Ag2In2SeTe3 (space group Pm, #6), Pm site ordering, fraction of unlike pairs = 50%
functional: HSEsol
calculated band-gap energy: 0.0 eV

wurtzite MgTe (space group P63mc, #186), -1.2% equibiaxial strain in (0001)
functional: r²SCAN+D3(BJ)
calculated band-gap energy: 3.2 eV
expt.: unstrained MgTe (β, wurtzite, P63mc): band gap = 3.49 eV (direct)

InTe, isolated sheet, keeping the InSe lattice
functional: DFT-HSE06
calculated band-gap energy: 1.8 eV

CaCN2 (space group R-3m, #166), +2.4% axial strain along [11-20] at fixed cross-section
functional: HSE06@PBE
calculated band-gap energy: 4.6 eV

MgHgZnS3 (space group P3m1, #156), -0.8% equibiaxial strain in (0001)
functional: DFT-HSE06
calculated band-gap energy: 2.0 eV

Sr2H2ClBr (space group P4mm)
functional: GW (G0W0@LDA)
calculated band-gap energy: 5.9 eV

K4PbO4 (space group P-1)
functional: HSE06@PBE
calculated band-gap energy: 3.3 eV

Cd2GeSiO6 (space group R3, #146)
functional: DFT (LDA)
calculated band-gap energy: 1.7 eV

Sn2SiGeO8 (space group Pmmm, #47), -0.5% equibiaxial strain in (001)
functional: HSE06@PBE
calculated band-gap energy: 3.0 eV

ferroelectric CsH2PO4, -1.6% equibiaxial strain in (001)
functional: DFT-HSE06
calculated band-gap energy: 7.3 eV

MnZnO2 (space group P3m1, #156), (0001) biaxial strain, ε_∥ = +3%, ε_⊥ = 0
functional: DFT-PBE
calculated band-gap energy: 0.0 eV

Al3Ga5N8 (space group Pmm2)
functional: HSE06@PBE
calculated band-gap energy: 2.6 eV

Al2CS (space group R3m), -1.2% biaxial strain in the (0001) plane
functional: HSE06@PBE
calculated band-gap energy: 1.7 eV

B2 RbCl, under uniaxial strain of +2.4% in the [110] direction
functional: HSE06@PBE
calculated band-gap energy: 6.4 eV
expt.: unstrained RbCl (Fm-3m): band gap = 8.5 eV

SnGeSi2O8 (space group P3, #143), under 4 GPa
functional: DFT-PBEsol
calculated band-gap energy: 3.0 eV

TaNb2VO10 (space group Pm, #6)
functional: DFT-HSE06
calculated band-gap energy: 3.0 eV

Hf2Ta3NbC6 (space group Pm), -1% biaxial strain in the (001) plane
functional: DFT-r2SCAN
calculated band-gap energy: 0.0 eV

ordered MoSe0.25Te1.75 (space group P3m1, #156)
functional: DFT-PBEsol
calculated band-gap energy: 0.4 eV

ordered Sn0.125Si0.375Ge0.5 (space group Cc, #9)
functional: DFT-HSE06
calculated band-gap energy: 0.7 eV

Au10SnBi (space group C2, #5), +1.6% axial strain along [100] at fixed cross-section
functional: DFT-PBE
calculated band-gap energy: 0.0 eV

ordered Al0.75Ga0.25Bi (space group P-43m, #215)
functional: HSEsol
calculated band-gap energy: 0.0 eV

ScInSi2O7 (space group C2, #5)
functional: AM05
calculated band-gap energy: 3.7 eV

MoSSe (space group P-6m2), P-6m2 order with 5% unlike pairs
functional: PBE0@PBE
calculated band-gap energy: 1.5 eV
expt.: MoSSe (Janus 1H monolayer, P3m1): optical gap = 1.75 eV (monolayer, 77 K, photoluminescence)

ordered W0.5Mo0.5O2 (space group Cm, #8), under 2 GPa
functional: r²SCAN+rVV10
calculated band-gap energy: 0.9 eV